First-principles data

SrPd2Ge2 (I4/mmm) was studied in PW91, where its density of states within about 0.2 eV of the Fermi level equals 0.555 states/eV per atom.
ordered ZnSe$_{0.5}$Te$_{0.5}$ (P3m1) (+1.5% shear strain between [11-20] and [1-100]) was studied in LDA, where its calculated smallest direct gap equals 0.197 eV. When unstrained ZnSe0.5Te0.5 (alloy, F-43m) is measured, the band gap is 2.12 eV.
Within PET-MAD-S 1.6 (machine-learned potential), In$_5$AlP$_2$As$_4$ (Pm) is found to have a shear modulus (Hill average) of 28.67 GPa, a Young's modulus (Hill average) of 74.31 GPa, a Poisson's ratio (Hill average) of 0.296, a Vickers hardness (empirical estimate) of 4.330 GPa, a longitudinal speed of sound in a polycrystal of 4.434 km/s and a transverse speed of sound in a polycrystal of 2.388 km/s.
Within WC, a nanosheet of BiSbTe$_3$ is found to have a calculated smallest direct gap of 1.028 eV.
SiAl (Cmmm) was studied in PBEsol, where its density of states within about 0.2 eV of the Fermi level equals 0.414 states/eV per atom and its mean Fermi velocity equals 13.76 10⁵ m/s.
NbAl (Cmmm) was studied in PBE, where its bulk modulus equals 146 GPa.
Within PBE, Li$_2$HfWO$_6$ (R3) (-1.5% uniaxial strain along [0001]) is found to have a calculated smallest direct gap of 3.193 eV.
Within HSE06, TiO2-II (Pbcn) is found to have a calculated band gap of 4.1 eV. Experimentally, TiO2 (Pbcn) has a band gap of 3.18 eV (powder, nanostructure, valence-loss EELS and UV-VIS diffuse reflectance).
Within PBEsol, GaBAl$_2$N$_4$ (P3m1) is found to have a mean electron mass of 0.38 electron masses.
Within r²SCAN+rVV10, zinc-blende SiGe (F-43m) is found to have a calculated smallest direct gap of 2.225 eV.
ordered Ba$_{0.5}$Sr$_{0.5}$ZrO$_3$ (Fm-3m) was studied in PBEsol, where its calculated band gap equals 3.2 eV.
Within PBEsol, Cd4CuGaO6 (P2/m) is found to have a volume of 12 Å³ per atom.
Within PBEsol, Ga4Al3As7 (R3m) (R3m order with 43% unlike pairs) is found to have a volume of 23 Å³ per atom.
VSi$_5$C$_6$ (P-4m2) (+2.25% uniaxial strain along [001], other dimensions held) was studied in PET-OMAD-S (machine-learned potential), where its energy relative to the unstrained cell equals 5.870 meV/atom and its uniaxial stress, positive in tension equals 7.824 GPa.
Tl$_2$O$_3$ (R-3c) was studied in SevenNet-0 (machine-learned potential), where its elastic constant C44 equals 26.44 GPa, its Poisson's ratio (Hill average) equals 0.372, its longitudinal speed of sound in a polycrystal equals 3.812 km/s, its transverse speed of sound in a polycrystal equals 1.718 km/s and its elastic Debye temperature equals 233.6 K.
Within PBE, wurtzite AlN (P6$_3$mc) (+1% biaxial strain in the (0001) plane) is found to have a volume of 11 Å³ per atom. When unstrained AlN (P63mc) is measured, the volume is 10.43 Å³/atom (diffraction).
Within PBE, cubic SrTiO$_3$ (Pm-3m) is found to have a volume of 12 Å³ per atom. In experiments on it, the volume is 11.85 Å³/atom (diffraction).
FeCu$_2$ (Fm-3m) was studied in PBE, where its density of states within about 0.2 eV of the Fermi level equals 0.853 states/eV per atom, its spin polarisation near the Fermi level equals -60.65 %, its elastic constant C11 equals 94.63 GPa, its elastic constant C12 equals 102.9 GPa, its elastic constant C44 equals -8.33 GPa and its largest spin moment on one atom equals 2.736 μB.
Within LDA, YAlO$_3$ (Imma) (-1% biaxial strain in the (001) plane) is found to have a hole mass (harmonic mean over directions) of 0.961 m_e.
Within PBEsol, C14 ZrMn$_2$ (P6$_3$/mmc) is found to have a net moment of 0.3 μB per atom.
In$_2$AlP$_2$As (P3m1) was studied in r2SCAN, where its energy of formation equals -0.4 eV per atom.
Within LDA, BaLa2ZrO6 (P21/c) is found to have a calculated band gap of 2.3 eV.
Fe4Co3Ni (P4/mmm) (+3.38% shear strain between [100] and [001]) was studied in LDA, where its net moment equals 2.1 μB per atom.
Within LDA, Ge$_4$OS$_3$ (Pm) (-0.8% uniaxial strain along [010]) is found to have an energy relative to the unstrained cell of 0.320 meV/atom and a uniaxial stress, positive in tension of -0.712 GPa.